Simulation summary

crystal  space group  system  method  remark  result  experiment
BaCd2Ge2  Fmmm  -  BEEF-vdW  -  density of states within about 0.4 eV of the Fermi level 0.350 states/eV per atom  -
LaMnFeSi2  I-4m2  -  PET-OMat-S (machine-learned potential)  without LO-TO splitting  highest zone-center phonon frequency 388 cm⁻¹  -
Ta3Ru  P4/mmm  -  DFT-HSE06  -  volume 16.8 Å³ per atom  -
SrRuP  P4/nmm  -  r2SCAN+SOC  -  density of states within about 0.4 eV of the Fermi level 0.510 states/eV per atom  -
TaVSi2P2  P4mm  -  BEEF-vdW  -  computed band gap 0.00 eV  -
LiLaTe2  R-3m  -  PBEsol+D3  without LO-TO splitting  highest zone-center phonon frequency 240 cm⁻¹  -
ordered CuAl0.5Ga0.5S2  I-4  -  DFT-r2SCAN  -  volume 18.5 Å³ per atom  -
PNO  I212121  (010) plane strained biaxially by +2%, remaining dimensions unchanged  DFT-PBEsol  -  lowest optical phonon at the zone centre (negative if imaginary) 196.6 cm⁻¹  -
CaAg  Cmcm  -  DFT-r2SCAN  -  density of states within about 0.2 eV of the Fermi level 0.564 states/eV per atom; mean Fermi velocity 5.859 10⁵ m/s  -
ordered Mg0.75Cd0.25Se  R-3m  -  DFT-HSE06  -  computed smallest direct gap 2.348 eV  -
BaHfAu2Ga2  Amm2  -  DFT-HSE06  -  computed band gap 0.00 eV  -
SrSn4Se5  Immm  -  DFT-PBEsol  -  bulk modulus 53 GPa  -
Sr6Bi3IBr2  C2/m  -  DFT-r2SCAN  -  lowest optical phonon at the zone centre (negative if imaginary) 28.66 cm⁻¹  -
AgSn2Te3  Immm  +2% uniaxial strain along [010]  r2SCAN+rVV10  -  density of states within about 0.2 eV of the Fermi level 0.375 states/eV per atom  -
CrReFeAl  Pmmm  -  DFT-PBEsol  doubtful  density of states within about 0.4 eV of the Fermi level 0.992 states/eV per atom  -
rock-salt ScN  Fm-3m  +4.5% uniaxial strain along [111]  DFT-r2SCAN  -  lowest optical phonon at the zone centre (negative if imaginary) 263.2 cm⁻¹  -
MgPb2ZnSe4  P-42m  -  DFT-PBEsol  -  lowest optical phonon at the zone centre (negative if imaginary) 31.24 cm⁻¹  -
BeInAlTeSe3  P1  -  optB86b-vdW  -  computed smallest direct gap 1.206 eV  -
Rb2Te  P4/nmm  -  PBEsol+D3  -  computed smallest direct gap 1.606 eV  -
YAlN2  P3m1  under biaxial strain of -1.5% in the (10-10) plane  SCAN  -  computed band gap 2.25 eV  -
AgZnCl3  Cmc21  -  r2SCAN+D3(BJ)  -  static dielectric constant 6.1  -
NiRu3Co4  C222  -  DFT (LDA)  doubtful: it includes the strain energy of another functional's geometry  formation energy 0.17 eV per atom  -
InGa7Se6S2  P3m1  +2% uniaxial strain along [11-20]  DFT (LDA)  -  computed smallest direct gap 0.538 eV  -
TiNi2  Cmcm  +2% uniaxial strain along [010]  DFT-r2SCAN  -  lowest optical phonon at the zone centre (negative if imaginary) 121.1 cm⁻¹  -
SbSBr  C2/m  -  DFT (LDA)  -  computed band gap 1.25 eV  SbSBr (Pnma): band gap 2.2 eV
Rb6OTe2  P-3m1  -  PBEsol+D4  -  shear modulus (Hill average) 10.14 GPa; Young's modulus (Hill average) 25.34 GPa; elastic constant C11 31.91 GPa; elastic constant C12 8.11 GPa; elastic constant C13 10.83 GPa  -
ordered Hf0.5Zr0.25Ti0.25O2  Cmm2  under biaxial strain of -2.4% in the (001) plane  DFT-r2SCAN  -  volume 11.7 Å³ per atom  -
ordered Ba2Mg0.5Zn0.5  P4/mmm  -  DFT-PBEsol  -  bulk modulus 14 GPa  -
ordered SnS0.2Se0.6Te0.2  R3m  -  DFT-PBEsol  -  density 6.175 g/cm³; mean distance to the nearest neighbour 2.960 Å; lattice constant a 4.228 Å; lattice constant c 51.58 Å; mean distance from the Sn site to its 6 nearest neighbours 2.988 Å  -
MgAgScTe3  Cm  -  DFT-HSE06  -  computed smallest direct gap 2.268 eV  -
ordered AgAlS0.5Se1.5  C2  -  DFT-r2SCAN  -  lowest optical phonon at the zone centre (negative if imaginary) 26.16 cm⁻¹; mean electronic relative permittivity 5.898; long-wavelength refractive index (mean over directions) 2.429  -
Zn5S4Te  P3m1  -3% uniaxial strain along [1-100]  r2SCAN+D3(BJ)-ATM+SOC  -  computed smallest direct gap 0.247 eV  -